Measurements on Mn1 Te1 (P63/mmc) find a formation enthalpy of -111.3 kJ/mol, or -0.5768 eV/atom (powder, 298 K, calorimetry). Within HSE06, Mn1 Te1 [No. 129] is found to have a formation energy of -0.7 eV/atom.

Measurements on RbH2PO4 (I-42d) find a formation enthalpy of -1569.7 kJ/mol (298 K). ferroelectric RbH<sub>2</sub>PO<sub>4</sub> [No. 43] was studied in r2SCAN, where its formation energy equals -2.0 eV/atom.

Cl1 O1 Tl1 [No. 166] was studied in r²SCAN+rVV10, where its formation energy equals -0.9 eV/atom.

Within r2SCAN, Lu1 Se4 Ti2 [No. 12] is found to have a formation energy of -1.6 eV/atom.